Computed values

Task: estimate the r²SCAN+rVV10 result for NaCaIn₂Se₄ in I4̄m2.
Answer: magnetization M 0.00 μB/atom

Q: What does PBE give for YSn3Sb4 in Pm-3m?
A: The magnetization M is 0.00 μB/atom.

Q: What does r2SCAN give for Dy₃AgGeS₇ in P6₃ (remark: 4f moments left out)?
A: The magnetization M is 0.00 μB/atom.

Task: estimate the r2SCAN result for NbMo₅ in P3̄m1.
Answer: magnetization M 0.00 μB/atom

Task: estimate the r2SCAN result for Nb₂InC MAX phase.
Answer: magnetization M 0.00 μB/atom

Task: estimate the r2SCAN result for FeSi-type PdAl.
Answer: magnetization M 0.00 μB/atom

Task: estimate the PBEsol result for ScCoAl₅ in P4/mmm.
Answer: magnetization M 0.00 μB/atom

Measurements on NaCrSe2 (R-3m) find a saturation moment per atom of 0.75 μB (single crystal, in a saturating field, 2 K, SQUID magnetometry).
Q: What does r2SCAN give for NaCrSe₂ in R3̄m (remark: the magnetic order is undecided)?
A: The magnetization M is 0.75 μB/atom.

Q: What does vdW-DF3-opt2 give for PbGe₄S₅ in P3m1?
A: The magnetization M is 0.00 μB/atom.

Task: estimate the r²SCAN+rVV10 result for Li₂Hg₂Te₃ in Imm2.
Answer: magnetization M 0.00 μB/atom

Q: What does r2SCAN give for UCo in I2₁3?
A: The magnetization M is 0.00 μB/atom.

Task: estimate the r2SCAN result for BaIn4P4 in P-3m1.
Answer: magnetization M 0.00 μB/atom

Task: estimate the r2SCAN result for Al₄As₂O₉ in P3̄c1.
Answer: magnetization M 0.00 μB/atom

Q: What does HSE06 give for CaZnO2 in P4/mmm?
A: The magnetization M is 0.00 μB/atom.

Q: What does r2SCAN give for Zn₅SbTe₃Br in P1?
A: The magnetization M is 0.00 μB/atom.

Q: What does PBEsol give for PtRhO₂ in R3̄m?
A: The magnetization M is 0.00 μB/atom.

Task: estimate the r2SCAN result for BaAu₃ in P6/mmm.
Answer: magnetization M 0.00 μB/atom

Q: What does vdW-DF3-opt2 give for SrSn2P2 in R-3m?
A: The magnetization M is 0.00 μB/atom.

Q: What does r2SCAN give for Rh₃TlInSe₂ in R3̄m?
A: The magnetization M is 0.00 μB/atom.

Task: estimate the r2SCAN result for TbTl in P4/mmm (remark: 4f moments left out; the magnetic order is undecided).
Answer: magnetization M 0.12 μB/atom

Task: estimate the r²SCAN+D4 result for ZrPO3N in C2/m.
Answer: magnetization M 0.00 μB/atom

Q: What does HSE06 give for LiNb₃O₈ in P2₁/c?
A: The magnetization M is 0.00 μB/atom.

Task: estimate the r2SCAN result for CdAlSbTe in R3m.
Answer: magnetization M 0.00 μB/atom

Q: What does r2SCAN give for HP-Bi₂O₃ in P31c?
A: The magnetization M is 0.00 μB/atom.

Q: What does r2SCAN give for laitakarite (Bi₄Se₃) in R3̄m?
A: The magnetization M is 0.00 μB/atom.

Q: What does r2SCAN give for Li₃PdH₄ in P6̄m2?
A: The magnetization M is 0.00 μB/atom.

Q: What does r2SCAN give for YScTeSe in R3m?
A: The magnetization M is 0.00 μB/atom.

Task: estimate the PBEsol result for ordered SrHgSe₀.₅S₁.₅ in Pm.
Answer: magnetization M 0.00 μB/atom

Q: What does r2SCAN give for Li₂TlYO₄ in I4̄m2?
A: The magnetization M is 0.00 μB/atom.

Q: What does r2SCAN give for MgSc6S8 in P63mc?
A: The magnetization M is 0.00 μB/atom.

Task: estimate the r2SCAN result for Mg₂PtIn₂ in P4/mmm.
Answer: magnetization M 0.00 μB/atom

Task: estimate the vdW-DF-cx result for Sn₂TaS₂ in R3m.
Answer: magnetization M 0.00 μB/atom